DFT results

According to HSE06, vacancy-ordered double perovskite cesium hexachloroplumbate(IV) in #225 has an atomic volume of 34.3 Å^3/atom. In the lab, it shows a volume of 31.38 Å³/atom (diffraction).
According to PBEsol, CdMgZnSSe2 in #9 has an atomic volume of 24.3 Å^3/atom.
At the HSE06 level, intermetallic ZrTa5 in #10 shows an atomic volume of 18.8 Å^3/atom.
According to PET-OMat-S (machine-learned potential), silicon carbide (SiC) in #12 (uniaxial [100] strain of -2.4%) has an atomic volume of 10.8 Å^3/atom. Experimentally, unstrained SiC (24-layer polytype, R3m) has a volume of 10.37 Å³/atom (diffraction).
According to PBEsol, ZnN6 in C2 (+2% uniaxial strain along [100]) has an atomic volume of 14.2 Å^3/atom.
According to PET-MAD-S 1.6 (machine-learned potential), Ta2TiSi2C5 in #156 has an atomic volume of 12.3 Å^3/atom.
At the SCAN+rVV10 level, intermetallic Zr2Ti3Ir in #166 shows an atomic volume of 18.0 Å^3/atom.
At the LDA level, SnGe4Se4Te in R3m (+1.5% biaxial strain in the (0001) plane) shows an atomic volume of 23.5 Å^3/atom.
At the AM05 level, K2CdSnBr6 (potassium cadmium tin bromide) in #146 shows an atomic volume of 34.6 Å^3/atom.
At the MACE-MPA-0 (machine-learned potential) level, intermetallic PtIr2Cu3 in #187 shows an atomic volume of 13.5 Å^3/atom.
According to r2SCAN, baddeleyite-type NbNO in #14 has an atomic volume of 10.7 Å^3/atom. In experiments on it, the volume is 10.65 Å³/atom (diffraction).
At the AM05 level, Zr2S (zirconium sulfide) in #164 shows an atomic volume of 19.7 Å^3/atom.
According to HSE06, Rb3O4F in #139 has an atomic volume of 20.7 Å^3/atom.
According to PBEsol, TaGe (tantalum germanide) in #187 has an atomic volume of 16.5 Å^3/atom.
At the PBEsol level, Ir2NiGa in P4/mmm shows an atomic volume of 12.9 Å^3/atom.
According to GAM, RbBe4As3 (rubidium beryllium arsenide) in #123 has an atomic volume of 18.4 Å^3/atom.
According to OFR2, Li2Ga in Cmcm has an atomic volume of 14.9 Å^3/atom. Measurements on it find a volume of 15.83 Å³/atom (diffraction).
According to rev-vdW-DF2, 2H-SnS2 in P-3m1 (-2% uniaxial strain along [1-100]) has an atomic volume of 22.8 Å^3/atom.
At the rev-vdW-DF2 level, intermetallic RbKAuBi in #11 shows an atomic volume of 36.7 Å^3/atom.
According to rVV10, NbTiPtSe6 in P3m1 has an atomic volume of 22.8 Å^3/atom.
According to r2SCAN, Ti2GaO in R3m has an atomic volume of 12.7 Å^3/atom.
According to PBEsol, intermetallic CaZrIr2 in #123 (-1.5% (001) biaxial strain) has an atomic volume of 18.1 Å^3/atom.
At the r2SCAN level, intermetallic MgY2Al7 in #115 shows an atomic volume of 20.4 Å^3/atom.
According to PBEsol, BaCa2MgSi2O8 in #147 has an atomic volume of 12.3 Å^3/atom. In experiments on it, the volume is 12.38 Å³/atom (diffraction).
At the PBEsol level, Sr2Ag2AsPO8 in Amm2 shows an atomic volume of 14.4 Å^3/atom.
According to PBEsol+D4, KTlO2 (potassium thallium oxide) in #166 has an atomic volume of 15.3 Å^3/atom.
According to HISS, MgBeZn2Te4 (magnesium beryllium zinc telluride) in #160 has an atomic volume of 28.1 Å^3/atom.
At the GAM level, CsBiSTe in #160 shows an atomic volume of 38.4 Å^3/atom.
At the PBEsol level, TiSi2C3 in P3m1 (at 10 GPa) shows an atomic volume of 10.7 Å^3/atom.
According to r2SCAN, YRh2NiB (yttrium rhodium nickel boride) in #123 (uniaxial [100] strain of +2%) has an atomic volume of 14.0 Å^3/atom.
At the LDA level, CaB2GeO6 in #148 shows an atomic volume of 9.7 Å^3/atom.
At the r2SCAN level, intermetallic MoAl2 in #10 shows an atomic volume of 15.3 Å^3/atom.